DFT results

Co3 Ru1 Sc4 (P4/mmm), tantalum incorporated on the scandium sublattice (Ta_Sc) (next to 8 Co), sublattice concentration 1/16 by GGA-PBEsol => lattice parameter along the a axis 3.108 Å, lattice parameter c 12.30 Å, mean dopant–neighbour distance over the 8 closest atoms 2.571 Å, lattice volume change on a per-atom basis -0.062 %
(110) Pd1 Ta2 surface (Fmmm), slab thickness = 13.8 Å by HSE12 (remark: doubtful: it includes the strain energy of another functional's geometry) => specific surface energy 2.62 J m⁻²
VCu2 (P6/mmm), (11-20) surface, 8.3 Å film by HSE => calculated bandgap 0.00 eV
Mg1 O4 Si1 Zn1 (Pmc2_1), neutral zinc antisite on the magnesium site (Zn_Mg), 28-atom supercell, referenced to the pure elements by GGA-PBEsol => defect formation enthalpy ΔHf 2.80 eV
Br6 Ge1 Rb1 Sb1 (P312), neutral rubidium self-interstitial (Rb_i), 27-atom simulation cell by WC => total spin magnetic moment of the cell 1 Bohr magnetons
Ge1 S1 Se9 Sn4 (P1), neutral selenium self-interstitial (Se_i), 30-atom simulation cell by rVV10 => calculated ε(lowest unoccupied) − ε(highest occupied) 0.000 eV
RuPt2 (I4/mmm), (001) surface, 11.7 Å film by r2SCAN+SOC => WF 5.48 eV
(001) Mn2 Ni4 Zn3 surface (C2/m), slab thickness = 7.4 Å by AM05 => D(E) averaged from about 0.2 eV below to about 0.2 eV above EF 0.660 states/eV per atom, spin polarization ratio near the Fermi energy -23.31 %, largest local magnetic moment (spin contribution) 3.013 Bohr magnetons
Re1 S1 Se3 W1, 2D sheet by PET-OMat-S (machine-learned potential) => formation enthalpy -0.42 eV per atom
Ti3ZnN (P63/mmc) by r²SCAN => calculated bandgap 0.00 eV
D022 Pd3In, silver incorporated on the palladium sublattice (Ag_Pd) (site 1 of 2), sublattice concentration 1/24 by HSE => D(E) averaged from about 0.4 eV below to about 0.4 eV above EF 0.268 states/eV per atom
AuCu3-type YPd3 by PET-OMAD-S (machine-learned potential) => volume 16.7 A^3/atom; vs observed: volume 16.89 Å³/atom (diffraction)
Mg1 Pd3 (Fmmm) by PET-OMAD-S (machine-learned potential) => Voigt–Reuss–Hill shear modulus 52.62 GPa, Young's modulus (Voigt–Reuss–Hill average) 141.9 GPa, VRH Poisson's ratio 0.348, longitudinal wave velocity of the polycrystalline aggregate 4.869 km/s, polycrystalline transverse sound velocity 2.348 km/s, Debye temperature from elastic wave velocities 319.0 K
Mo3 V4 (R-3m), manganese incorporated on the vanadium sublattice (Mn_V) (site 1 of 2), sublattice concentration 1/16 by TM => D(E) averaged from about 0.4 eV below to about 0.4 eV above EF 0.841 states/eV per atom
GaAl2N2P (Cm) by r²SCAN => volume 13.6 A^3/atom
Al2 As3 Ga4 N3 (R3) by r²SCAN => D(E) averaged from about 0.4 eV below to about 0.4 eV above EF 0.116 states/eV per atom
SrAuAs (P-6m2), (11-20) surface, 8.8 Å film by HSE => calculated minimum vertical band gap 0.384 eV
Al11 Ca1 Rh1 (P-1) by GGA-PBEsol => D(E) averaged from about 0.4 eV below to about 0.4 eV above EF 0.375 states/eV per atom
HfZr2CN2 (I4/mmm), (110) surface, 6.9 Å film by HSE => WF 2.46 eV
Co1 Rh4 V4 (I4/mmm) by MACE-MPA-0 (machine-learned potential) => lowest optical phonon frequency at Γ (imaginary shown as negative) 89.61 1/cm
C1 Fe4 Ga2 Mn2 (P4/mmm), lead incorporated on the gallium sublattice (Pb_Ga), x_Pb = 12.5% by r²SCAN => lattice parameter along the a axis 4.024 Å, lattice parameter c 6.874 Å, mean dopant–neighbour distance over the 12 closest atoms 2.795 Å, lattice volume change on a per-atom basis 2.583 %
Br4 In1 K3 (I4/mmm) by HSE => formation enthalpy -1.63 eV per atom
Ta3MoC2 (P3m1), Si substituting for C (next to 3 Mo and 3 Ta), 1 in 8 by r²SCAN => D(E) averaged from about 0.4 eV below to about 0.4 eV above EF 0.361 states/eV per atom
YV6Sn6 (P6/mmm) by optB86b-vdW => D(E) averaged from about 0.4 eV below to about 0.4 eV above EF 0.664 states/eV per atom